Simulation summary

[HSE06+D3] Hf₃Ge₂ (P4/mbm): formation energy per atom = -0.89 eV/atom
[DFT-HSE06] BaGa4Se7 (Pc): volume per atom = 27.2 Å³ per atom [lab value: volume 26.01 Å³/atom (93 K, diffraction)]